Calculated properties

Formula	Symmetry	experiment	Functional	Volume [Å³/atom]
tetragonal Zr2Ni2In	P4/mbm	-	r2SCAN meta-GGA	17.1
cubic Sc3Cu3Sb4	I-43d	-	r2SCAN meta-GGA	20.0
monoclinic CaPr7Nb8O32	C2	-	r2SCAN meta-GGA	13.6
hexagonal Li5Ni9P7	P-6	-	r2SCAN meta-GGA	11.9
monoclinic Zr2Se2S	P2_1/m	-	r2SCAN+D4	22.9
tetragonal Nb7RhGa24	P4/mmm	-	r2SCAN meta-GGA	15.6
monoclinic Mn2Ti3O8	C2/m	-	HSE06 hybrid DFT	11.2
orthorhombic distrontium titanate (Sr2TiO4)	Pbam	Sr2TiO4 (I4/mmm): volume = 13.58 Å³/atom (diffraction)	r2SCAN meta-GGA	13.8
tetragonal MoIn7Ga8Sb16	I-42m	-	r2SCAN+rVV10	31.2
trigonal Ca2Bi2Se5	P-3m1	-	r2SCAN meta-GGA	28.6
rhombohedral InSb3Te6	R3m	-	HSE06+D3	29.9
nitratine (nitrate of soda)	-	volume = 12.28 Å³/atom (diffraction)	r2SCAN meta-GGA	12.2